Simulation summary

Formula	Space group	Method	net magnetic moment μ [μB per atom]	measured
L10 CoPt	-	MS2	1.10	net moment = 1.2 μB/atom
PbRuO3	Pm-3m	DFT (r2SCAN)	0.42	-